Calculated properties

| crystal | space group | case | theory | mean atomic volume [Å^3/atom] | measured |
|---|---|---|---|---|---|
| anatase TiO2 | I41/amd | +1% biaxial strain in the (001) plane | r2SCAN+D3(BJ) | 11.4 | unstrained TiO2 (I41/amd): volume 12.01 Å³/atom (diffraction) |